triclinic Zr8SnSi7 [P-1, no. 2], compare: mixture | DFT-LDA | volume in LDA 17.57 Å³ per atom | formation energy in LDA -0.928 eV per atom
monoclinic palladium diselenide, compare: elements | DFT-LDA | volume in LDA 18.70 Å³ per atom | formation energy in LDA -0.355 eV per atom; vs measured: PdSe2 (Pbca): volume = 21.20 Å³/atom (diffraction)
monoclinic Cd2Ge2SbP3 [C2, no. 5], compare: mixture | DFT-LDA | volume in LDA 23.40 Å³ per atom | formation energy in LDA -0.030 eV per atom
hexagonal DyPdTl [P-62m, no. 189], compare: elements | DFT-LDA (remark: 4f levels left out) | volume in LDA 20.66 Å³ per atom | formation energy in LDA -0.743 eV per atom; vs measured: volume = 21.39 Å³/atom (diffraction)
Zr6Si2O15 [Cm], compare: elements | DFT-LDA | volume in LDA 10.76 Å³ per atom | formation energy in LDA -3.524 eV per atom
cubic uranium dodecaboride [Fm-3m, no. 225], compare: elements | DFT-LDA | volume in LDA 7.65 Å³ per atom | formation energy in LDA -0.260 eV per atom | largest moment on an atom in LDA 0.00 μB; vs measured: volume = 8.01 Å³/atom (diffraction), formation enthalpy = -433.2 kJ/mol, or -0.3454 eV/atom (298 K)
monoclinic Li9SrPd3 [C2/m, no. 12], compare: elements | DFT-LDA | volume in LDA 16.52 Å³ per atom | formation energy in LDA -0.279 eV per atom
TiV6W5 [Immm], compare: elements | DFT-LDA | volume in LDA 13.86 Å³ per atom | formation energy in LDA -0.066 eV per atom | largest moment on an atom in LDA 0.00 μB
monoclinic Y5SnTe5 [C2/m, no. 12], compare: mixture | DFT-LDA | volume in LDA 29.67 Å³ per atom | formation energy in LDA -1.379 eV per atom
cubic TaGe [P213, no. 198], compare: mixture | DFT-LDA | volume in LDA 16.07 Å³ per atom | formation energy in LDA -0.369 eV per atom
Mg6Rh [Cmcm], compare: elements | DFT-LDA | volume in LDA 19.40 Å³ per atom | formation energy in LDA -0.193 eV per atom